Computed values

According to r2SCAN+rVV10, PdPtRh2Te4 (P-3m1) has a magnetic moment per atom of 0.0 μ_B/atom.
At the r2SCAN+U level, MoP₂O₇ (C2, monoclinic) shows a magnetic moment per atom of 0.0 μ_B/atom.
At the r2SCAN meta-GGA level, MnPtF₆ (Fm-3m, cubic) shows a magnetic moment per atom of 0.0 μ_B/atom.
According to r2SCAN+rVV10, CsBeVO₄ (P-3m1, trigonal) has a magnetic moment per atom of 0.0 μ_B/atom.
At the r2SCAN meta-GGA level, HgTa₂O₆ (P-31m, trigonal) shows a magnetic moment per atom of 0.0 μ_B/atom.
According to r2SCAN+U, kanoite (MgMnSi₂O₆) (remark: the magnetic order is undecided) has a magnetic moment per atom of 0.0 μ_B/atom.
According to r2SCAN meta-GGA, CaBe₂O₃ (Cmc2₁, orthorhombic) has a magnetic moment per atom of 0.0 μ_B/atom.
According to r2SCAN meta-GGA, VW2MoB6 (Amm2) has a magnetic moment per atom of 0.0 μ_B/atom.
At the GGA-PBE level, SrN2 (Pa-3) shows a magnetic moment per atom of 0.0 μ_B/atom.
When Mn2CoSb (F-43m) is measured, the saturation moment per atom is 0.98 μB (polycrystal, 5 K, SQUID). According to r2SCAN meta-GGA, Mn₂CoSb (Imm2, orthorhombic) has a magnetic moment per atom of 0.0 μ_B/atom.
At the r2SCAN meta-GGA level, RePt₂Ag (R-3m, rhombohedral) shows a magnetic moment per atom of 0.0 μ_B/atom.
At the r2SCAN meta-GGA level, MnFe₂TiS₄ (P-42m, tetragonal) shows a magnetic moment per atom of 0.0 μ_B/atom.
At the vdW-DF-cx level, TlLuSe₂ (R-3m, rhombohedral) shows a magnetic moment per atom of 0.0 μ_B/atom.
At the r2SCAN meta-GGA level, CaPd₅ (P6/mmm, hexagonal) shows a magnetic moment per atom of 0.0 μ_B/atom.
According to r2SCAN meta-GGA, CaBeIrO₅ (C2/c, monoclinic) has a magnetic moment per atom of 0.0 μ_B/atom.
According to r2SCAN meta-GGA, NaInF4 (P3) has a magnetic moment per atom of 0.0 μ_B/atom.